{"compound": "rock-salt boron nitride", "method": "r2SCANh", "calculated minimum vertical band gap [eV]": 7.171, "measured": "BN (hexagonal layered, P63/mmc): smallest direct gap = 6.36 eV (film, 300 K, photocurrent excitation spectroscopy)"}
{"compound": "defect chalcopyrite HgAl2Se4", "space_group": "I-4", "system": "+3% biaxial strain in the (110) plane", "method": "WC", "calculated minimum vertical band gap [eV]": 1.212}
{"compound": "ZnCdS2", "space_group": "#160", "system": "(0001) in-plane biaxial strain of -1%", "method": "optB88-vdW", "calculated minimum vertical band gap [eV]": 1.294}
{"compound": "SnZnS3", "space_group": "#148", "system": "cell parameters taken from CdSnS3", "method": "DFT (r2SCAN)", "calculated minimum vertical band gap [eV]": 1.066}
{"compound": "KNa2Cl3", "space_group": "Immm", "method": "GW (G0W0@PBE)", "calculated minimum vertical band gap [eV]": 7.846}
{"compound": "AlGa7P8", "space_group": "#156", "method": "PW91", "calculated minimum vertical band gap [eV]": 1.461}
{"compound": "HfZrO4 (HZO)", "space_group": "#65", "system": "(001) in-plane biaxial strain of -3%", "method": "GW (G0W0@PBE)", "calculated minimum vertical band gap [eV]": 5.454}
{"compound": "Al2Ga6P7As", "space_group": "#156", "method": "DFT (PBEsol)", "calculated minimum vertical band gap [eV]": 1.223}
{"compound": "GaIn3Li4Se8", "space_group": "#160", "system": "+1% biaxial strain in (0001), no Poisson relaxation", "method": "DFT (PBE)", "remark": "doubtful: the gap is so narrow that the bands may be crossed or inverted", "calculated minimum vertical band gap [eV]": 0.071}
{"compound": "SnGeSi6", "space_group": "#111", "method": "hybrid DFT (HSE06)", "calculated minimum vertical band gap [eV]": 0.671}
{"compound": "Sn2PbSeTe2", "space_group": "P3m1", "method": "AM05", "remark": "doubtful: the gap is so narrow that the bands may be crossed or inverted", "calculated minimum vertical band gap [eV]": 0.073}
{"compound": "Zn5CdS6", "space_group": "#156", "system": "+3% biaxial strain in (0001), no Poisson relaxation", "method": "PBEsol+D3", "calculated minimum vertical band gap [eV]": 1.478}
{"compound": "ZrCdCSe", "space_group": "#156", "method": "HSE06@PBE", "calculated minimum vertical band gap [eV]": 1.694}
{"compound": "Mo3WSe7Te", "space_group": "#156", "method": "r2SCAN+rVV10", "calculated minimum vertical band gap [eV]": 1.292}
{"compound": "hexagonal yttrium orthoaluminate", "space_group": "#194", "method": "DFT (PBEsol)", "calculated minimum vertical band gap [eV]": 3.938}
{"compound": "Ge2CO6", "space_group": "#5", "method": "PBE0@PBE", "calculated minimum vertical band gap [eV]": 6.614}
{"compound": "anti-ReO3 cuprous nitride", "system": "-3.6% uniaxial deformation along [001], cell otherwise fixed", "method": "hybrid DFT (HSE06)", "calculated minimum vertical band gap [eV]": 1.445, "measured": "Cu3N (Pm-3m): smallest direct gap = 2.15 eV (film, direct, activated reactive evaporation)"}
{"compound": "cubic perovskite cesium magnesium fluoride", "system": "-3% [111] uniaxial strain", "method": "DFT (r2SCAN)", "calculated minimum vertical band gap [eV]": 8.006}
{"compound": "Ga3AlAs2P2", "space_group": "Cm", "method": "DFT (PBEsol)", "calculated minimum vertical band gap [eV]": 1.169}
{"compound": "BiSb3Sn4O14", "space_group": "#166", "method": "HSE06@PBE", "calculated minimum vertical band gap [eV]": 3.250}
{"compound": "K2Mg2SbBi", "space_group": "#99", "method": "GW (G0W0@PBE)", "calculated minimum vertical band gap [eV]": 1.117}
{"compound": "Ga2Sb4Te9", "system": "two-dimensional structure", "method": "RPBE", "calculated minimum vertical band gap [eV]": 0.350}
{"compound": "Ti3Zr2Ba2O12", "space_group": "#148", "system": "+4.5% [11-20] uniaxial strain", "method": "DFT (PBEsol)", "calculated minimum vertical band gap [eV]": 2.871}
{"compound": "Hf2SrBaO6", "space_group": "#123", "method": "PBE0@PBE", "calculated minimum vertical band gap [eV]": 6.389}